Simulation summary

[AM05] Pd5ZnBi (space group P4/mmm), +3% (001) biaxial strain, out-of-plane dimension fixed (remark: doubtful): density of states within about 0.2 eV of the Fermi energy = 0.667 states/eV per atom
[DFT-HSE06] Mg2BO3F (space group R-3c): volume = 16 A^3/atom [experimental value: Mg2BO3F (Pnma): volume 9.69 Å³/atom (diffraction)]